Calculated properties

According to SevenNet-0 (machine-learned potential), the Zn-Al compound Zn₃Al (space group C2/m) (+2% biaxial strain in the (010) plane, other dimensions held) (remark: without LO-TO splitting) has a highest Γ-point phonon frequency of 170 cm⁻¹.
According to r2SCAN, MgLu₃N (magnesium lutetium nitride) (space group Pm3̄m) has an average volume per atom of 21.1 Å³/atom.
Experiment gives unstrained Au (Fm-3m) a resistivity of 2.35 μΩ cm (bulk), a resistivity of 2.2 μΩ cm (bulk value) and an electron–phonon coupling constant of 0.13 (femtosecond pump-probe reflectivity). At the PBEsol level, face-centered cubic Au (-0.75% uniaxial strain along [111]) shows a phonon resistivity ρph perpendicular to c at T = 300 K of 2.415 uOhm cm, a 300 K lattice-scattering resistivity along c of 2.341 uOhm cm, an electron-phonon coupling constant λ of 0.167 and a mean free path le of conduction electrons at 300 K of 36.43 nm.
At the optB88-vdW level, YNbN₂ (yttrium niobium nitride) (space group P6₃/mmc) shows an average volume per atom of 12.4 Å³/atom.
According to r2SCAN, InAlP₂ (indium aluminum phosphide) (space group P3m1) (+3% biaxial strain in the (0001) plane, other dimensions held) has an E(ε) − E(0) of 22.95 meV/atom and an average in-plane stress (tensile positive) of 5.024 GPa.
According to r²SCAN+D3(BJ), FeAs₂O (space group Pmc2₁) (-1.2% uniaxial strain along [100]) has a unit-cell parameter a of 3.458 angstrom, a b lattice parameter of 7.414 angstrom, a c-axis length of 5.908 angstrom, a density ρ of 4.860 g/cm3, a mean nearest-neighbour (NN) spacing of 2.019 angstrom and a shortest bond length from O to its first coordination sphere of 1.867 angstrom.
At the MACE-MPA-0 (machine-learned potential) level, the Ag-Pt-Au compound Ag₁₀PtAu (space group Fmmm) (-1.5% biaxial strain in the (100) plane) shows an average volume per atom of 17.4 Å³/atom.
At the optB88-vdW level, Ga₂AsP (space group Cm) shows an alloy formation enthalpy from the P63mc parent compounds GaAs and GaP of 7.712 meV/atom.
According to GFN1-xTB (tight binding), TiWS₂Se₂ (space group Cm) (remark: doubtful: it relaxed to a cell whose proportions differ from the given one's by over 8%; without LO-TO splitting) has a highest Γ-point phonon frequency of 392 cm⁻¹.
As measured, unstrained ZnP2 (P41212) has a band gap of 2.14 eV (300 K, indirect absorption edge). At the HSE06 level, ZnP₂ (zinc phosphide) (space group Pna2₁) (on the lattice of HgP2) shows a theoretical E_gap of 2.21 eV.
According to r²SCAN+rVV10, SnWSSe₃ (space group P3m1) has a minimum optical phonon frequency ω_min at the Γ point (imaginary modes negative) of -43.45 cm⁻¹.
At the PET-OMat-S (machine-learned potential) level, AgHg2GaTe4 (space group I-42m) shows a bulk modulus B of 35 GPa.